r2SCAN gives TiVSn2S8 in C2/m an a-axis lattice constant of 12.37 Å, a length of lattice vector b of 7.363 Å and a cell parameter along the c axis of 6.915 Å. HSE06 predicts that a neutral O vacancy (V_{O}) (site 2 of 5) in ZnFePO5 in P-1 (supercell size: 32 atoms) has a calculated widest gap in the density of states around EF of 2.197 eV, a calculated energy gap between occupied and unoccupied states of 2.197 eV, a net spin magnetization integrated over the cell of 0.000 Bohr magnetons and a highest spin magnetic moment among all atomic sites of 4.103 Bohr magnetons. PET-OMAD-S (machine-learned potential) gives Cd substituting for Si in hexagonal WSi2 in P6222 (1 in 18) a ΔE_sub of 2.02 eV. SOGGA predicts that a 2D sheet of Cd2SnBr6 in C2/m (layer count 2) has an electron affinity (EA) of 3.87 eV. Experiment gives Cu2SnS3 (cubic, F-43m) a density of 4.69 g/cm³ (X-ray density from lattice parameters). r2SCAN gives dicopper tin trisulfide (Cu2SnS3) in Imm2 an a-axis lattice constant of 3.877 Å, a length of lattice vector b of 11.49 Å, a cell parameter along the c axis of 5.383 Å, a density of 4.737 g cm⁻³, a mean nearest-neighbour distance of 2.317 Å and a minimum nearest-neighbour distance of 2.291 Å. PBEsol gives In2AlGaS4 in C2 a density of 4.078 g cm⁻³, a mean nearest-neighbour distance of 2.446 Å, an a-axis lattice constant of 9.811 Å, a length of lattice vector b of 7.964 Å, a cell parameter along the c axis of 5.947 Å and a lattice angle β of the conventional cell of 127.2 °. PBEsol predicts that Co4Cu3 in R-3m has a B0 of 203 GPa. AM05 predicts that La5Zn2Sn in I4/mcm has a density of states within about 0.4 eV of the Fermi energy of 1.273 states/eV per atom. r2SCAN gives a neutral P vacancy (V_{P}) in La3NPBi in P21/m (supercell size: 24 atoms) a density of states within about 0.4 eV of the Fermi energy of 0.370 states/eV per atom. Experiment gives undoped SrCu2SiS4 (P3121) a band gap of 3.04 eV (powder, 295 K, diffuse reflectance). PBEsol gives Sb substituting for Si in SrCu2SiS4 in I-42m (1 in 4) a calculated widest gap in the density of states around EF of 0.899 eV and a calculated energy gap between occupied and unoccupied states of 0.000 eV. r2SCAN predicts that a substitutional Li impurity at the Pd site (Li_{Pd}) (next to 4 Au, 7 Pd and 1 W) in WPd4Au in Pmmm (on 1 of 24 sublattice sites) has an a-axis lattice constant of 2.791 Å, a length of lattice vector b of 3.959 Å, a cell parameter along the c axis of 8.280 Å, an avg. dopant–NN distance (12 neighbors) of 2.787 Å and a relative change in volume per atom of -0.303 %. HSE06 gives the (110) surface of PbSn2S2Se in Cmc21 (11.3 Å film) (remark: doubtful: the cell's symmetry or starting geometry may have kept it from a lower structure) a calculated lowest direct band-gap energy E_dir of 2.035 eV. DD-RSH-CAM gives a substitutional K impurity at the Sr site (K_{Sr}) in SrPdF4 in I4/mcm (on 1 of 4 sublattice sites) a calculated widest gap in the density of states around EF of 3.978 eV, a calculated energy gap between occupied and unoccupied states of 0.000 eV, a net spin magnetization integrated over the cell of 1 Bohr magnetons and a highest spin magnetic moment among all atomic sites of 0.392 Bohr magnetons. HSE06+D3(BJ) predicts that a neutral In vacancy (V_{In}) in ordered In0.25Ga0.75Se0.5S0.5 in P-3m1 (supercell size: 48 atoms) (remark: doubtful) has a calculated widest gap in the density of states around EF of 0.261 eV. r2SCAN gives a substitutional Si impurity at the P site (Si_{P}) in ScAgP2O7 in C2 (on 1 of 6 sublattice sites) a net spin magnetization integrated over the cell of 1 Bohr magnetons and a highest spin magnetic moment among all atomic sites of 0.246 Bohr magnetons. mBEEF gives Au2In3 in P63/mmc an E_form of -0.36 eV/atom. PBEsol gives the (101) surface of MgHf4Zr5 in P4/mmm (9.3 Å film) a density of states within about 0.2 eV of the Fermi energy of 1.437 states/eV per atom. PBEsol gives TlInF3 in I4/mmm a minimum optical phonon frequency ω_min at the Γ point (imaginary modes negative) of 23.50 1/cm. PBEsol+DMFT predicts that hexagonal palladium monotelluride has a maximum dynamically screened moment of a d shell in the paramagnetic state of 0.029 Bohr magnetons, a max. d-shell μ_inst of 0.746 Bohr magnetons and a m*/m_band of 1.032. PET-OMAD-S (machine-learned potential) predicts that Ba6Au2Al in Fmmm (remark: without LO-TO splitting) has a highest-frequency Γ mode without LO–TO splitting of 169 1/cm. HSE03 predicts that a substitutional Ti impurity at the vanadium site (Ti_{V}) in Mg2VRh5B2 in P4/mbm (on 1 of 4 sublattice sites) has a density of states within about 0.4 eV of the Fermi energy of 0.228 states/eV per atom, a spin polarization ratio near the Fermi energy of 9.02 % and a highest spin magnetic moment among all atomic sites of 1.335 Bohr magnetons. Experiment gives V5S8 (C2/m) an ordered moment of 1.5 μB (for V, neutron diffraction). OFR2 gives pentavanadium octasulfide (V5S8) in C2/m a density of states within about 0.4 eV of the Fermi energy of 0.602 states/eV per atom, a spin polarization ratio near the Fermi energy of 16.57 % and a highest spin magnetic moment among all atomic sites of 1.761 Bohr magnetons. r2SCAN predicts that the (10-10) surface of CoPt5 in P-62m (8.2 Å film) has a net magnetization of 0.79 μB per atom. HSE06 predicts that the (11-20) surface of SrCa2Zn2Si2 in R-3m (10.4 Å film) has a calculated band gap of 0.00 eV. TPSS predicts that a substitutional Te impurity at the S site (Te_{S}) (next to 2 Hf and 1 Zr) in a sheet of ordered Hf0.75Zr0.25S2 (on 1 of 24 sublattice sites) has a valence band maximum below the vacuum level of 6.26 eV. PBEsol gives W3Ag in Immm a vt (polycrystal) of 2.294 km/s and a Debye temperature derived from elastic moduli of 305.0 K. TM predicts that a substitutional Zr impurity at the Sn site (Zr_{Sn}) in ζ′-Au5Sn (on 1 of 4 sublattice sites) (remark: doubtful: the cell isn't fully relaxed) has a density of states within about 0.4 eV of the Fermi energy of 0.329 states/eV per atom. PET-OMAD-S (machine-learned potential) gives the (110) face of MgRh2Al in P4/mmm (6.4 Å thin film) a surface energy σ of 1.96 J/m2. r²SCAN+D3(BJ) predicts that Bi7SbO4S8 in I4mm has a density of 7.378 g cm⁻³, a mean nearest-neighbour distance of 2.467 Å, an a-axis lattice constant of 5.558 Å, a cell parameter along the c axis of 27.76 Å, a Bi–neighbour distance averaged over the 4 closest atoms of 2.575 Å and a Sb–neighbour distance averaged over the 4 closest atoms of 2.196 Å. r²SCAN+rVV10 predicts that a substitutional Mg impurity at the Ge site (Mg_{Ge}) in germanium(IV) sulfide (GeS2) in I-42d (on 1 of 10 sublattice sites) has a ΔE_sub of 0.82 eV. PBEsol gives V9Mo2 in C2/m a V/N of 13.4 Å3/atom. PBEsol predicts that SnPb20S15Se6 in Cm has an a-axis lattice constant of 7.283 Å, a length of lattice vector b of 12.63 Å and a cell parameter along the c axis of 24.18 Å.